compound, space group, theory, shear modulus G [GPa], Young's modulus of elasticity [GPa], lab value
MgV2O4, I41/a, r2SCAN+U, 71, 187, -
SrY2O4, Pnma, r²SCAN, 68, 173, "shear modulus = 64 GPa (polycrystal, 99% dense, ultrasonic pulse-echo), Young's modulus = 162 GPa (polycrystal, 99% dense, ultrasonic pulse-echo)"
HgAl2SiAs4, P-42m, r2SCAN+rVV10, 38, 97, -
monoclinic rubidium bismuth molybdate, P21/c, r²SCAN, 22, 56, -
rhombohedral GdCuO2, R-3m, r²SCAN, 33, 90, -
orthorhombic BaSn, Cmcm, r²SCAN, 18, 45, -
monoclinic Mo2Si2O7, C2/m, r2SCAN+U, 73, 194, -
cubic CaNbPd6, Fm-3m, GGA-PBEsol, 86, 222, -
hexagonal TaW3C4, P-6m2, r²SCAN, 248, 609, -
trigonal AgScP2Se6, P-31c, r2SCAN+rVV10, 16, 40, -
monoclinic ordered Cs2Si2Te1.5Se3.5, Cc, r2SCAN+rVV10, 4, 12, -
hexagonal SrMg3Zn2, P6/mmm, r²SCAN, 24, 60, -
cubic CrFe3Si4, Im-3m, r²SCAN, 98, 261, -
triclinic ThMo6Se2S6, P-1, r²SCAN, 56, 142, -
orthorhombic K2NiP2, Cmcm, r²SCAN, 16, 40, -
rhombohedral LaAgOTe, R-3m, r²SCAN, 31, 81, -
InSb2Se4Cl, C2/m, r²SCAN, 13, 33, -
Cd4SnAs2Se3, I-4m2, r²SCAN, 19, 50, -
orthorhombic Ca2PO3N, Pnma, r²SCAN, 49, 127, -
Ag2Cd2Ga2Te3Se3, C2, r²SCAN, 16, 44, -
hexagonal WOs3, P63/mmc, r²SCAN, 230, 579, -
triclinic Ba2Te7O16, P1, r²SCAN, 12, 31, -
trigonal Bi4Sb2Te3, P-3m1, r2SCAN+D4, 24, 58, -
tetragonal CuBO2, I-4m2, r²SCAN, 85, 226, -
TmTh2Pt2AgSn3, P3m1, r2SCAN+rVV10, 45, 118, -
Ra2GeO4, Pnma, r²SCAN, 24, 64, -
orthorhombic Zr4Ti5As2, Pbam, DFT-LDA, 60, 157, -
tetragonal ordered Mg0.25Hg0.5Cd0.25Te, I-42m, r2SCAN+rVV10, 13, 36, -
VCu5AgBe3, P4mm, r²SCAN, 68, 177, -
Gd2MnIrB4, P21/m, r2SCAN+rVV10, 114, 278, -
TlV3O8, P21/m, r²SCAN, 15, 39, -
K2Ni2O3, P21/c, r2SCAN+U, 30, 79, -